MgCdZn2Te4 (space group R3m) by PET-OMat-S (machine-learned potential) → Hill-averaged shear modulus G$_{H}$ 15.51 GPa, Young's modulus (Voigt–Reuss–Hill average) 40.82 GPa, C$_{11}$ 59.88 GPa, C$_{12}$ 25.94 GPa, C$_{13}$ 22.73 GPa, C$_{33}$ 70.56 GPa
Mg$_{2}$RhIn$_{3}$ (space group Pmma), neutral Mg$_{\mathrm{Rh}}$, 24-atom host supercell, chemical potentials taken from the elemental phases by HSE (remark: doubtful: it includes the strain energy of another functional's geometry) → formation energy 2.58 eV
In$_{6}$Ga$_{2}$PtO$_{8}$ (space group Fm$\bar{3}$m) by SevenNet-l3i5 (machine-learned potential) → speed of sound (longitudinal, polycrystalline) 4.703 km/s, speed of sound (shear waves, polycrystal) 2.169 km/s, Debye temperature Θ$_{D}$ from the average sound velocity 292.2 K
Rh$_{2}$In$_{2}$Sn, film, in (10$\bar{1}$0) orientation,, slab thickness of about 8 Å, indexed in the ordered cell, In atoms nearest the surface replaced with Ga by HSE → calculated bandgap 0.00 eV
Co$_{2}$ZrSi$_{2}$ (space group I4/mmm), Sr$_{\mathrm{Zr}}$, substitution level 1/5 by SevenNet-0 (machine-learned potential) → substitution energy 2.00 eV
ZrSeTe (space group P2$_{1}$/m) by r2SCAN-L (remark: doubtful: it includes the strain energy of another functional's geometry) → enthalpy of formation -1.25 eV atom⁻¹
Ti$_{2}$IrGe$_{2}$ (space group C2/m), As$_{\mathrm{Ge}}$ (4-fold site), substitution level 1/12 by GGA-PBEsol → mean density of states in a window of roughly ±0.4 eV centred on E$_{F}$ 0.660 states/eV per atom
SrPdSi3 (space group I4mm) by PET-OMAD-S (machine-learned potential) → C$_{44}$ 56.20 GPa, ν$_{VRH}$ 0.293, speed of sound (longitudinal, polycrystalline) 5.379 km/s, speed of sound (shear waves, polycrystal) 2.911 km/s, Debye temperature Θ$_{D}$ from the average sound velocity 367.8 K [expt.: Debye temperature = 359 K (polycrystal, calorimetric, low-temperature heat capacity)]
Hf$_{3}$Pd$_{3}$Zn$_{2}$ (space group P6$_{3}$/mcm), In$_{\mathrm{Zn}}$, substitution level 1/8 by r²SCAN (remark: doubtful: the average over energy may be far from the value at the Fermi level itself, and can even change the other way) → mean density of states in a window of roughly ±0.4 eV centred on E$_{F}$ 0.574 states/eV per atom
Ti3Mo2, (0001) film, about 9 Å thick ({111} on the underlying cubic axes), with Mn for the outermost Ti by HSE → calculated bandgap 0.00 eV
Y3ScAl2N6 (space group C2/m) by HSE → calculated bandgap 1.68 eV
CaCoNiGe$_{2}$ (space group I$\bar{4}$m2), Fe$_{\mathrm{Co}}$, substitution level 1/5 by GGA-PBEsol → mean density of states in a window of roughly ±0.4 eV centred on E$_{F}$ 0.663 states/eV per atom, spin polarisation of the electronic states near the Fermi level 3.28 %, total magnetic moment per cell 2.941 μ_B, largest single-site spin moment (m$_{max}$) 0.754 μ_B